We ran r2SCAN+D4 on a free-standing 2D crystal of BiSbSTe₂ (bilayer, parallel stacking, Te over Sb) and found that its theoretical electronic band gap is 0.8 eV.

We ran hybrid DFT (HSE06) on a free-standing 2D crystal of HgPbTe₂ (parallel-stacked bilayer with Te in the hollow position) (remark: doubtful: the k-mesh, or the interpolation on it, may be too coarse) and found that its theoretical direct gap Eg,dir is 0.816 eV.

Experimentally, GeTe (Fm-3m) has a volume of 27.27 Å³/atom (diffraction). We ran PET-OMat-S (machine-learned potential) on alpha-germanium(II) telluride and found that its average volume per atom is 28 A^3/atom.

As measured, SnSe2 (P-3m1) has a volume of 25.64 Å³/atom (diffraction). When 1T-stannic selenide is calculated with PBE+D3(BJ), the average volume per atom is 26 A^3/atom.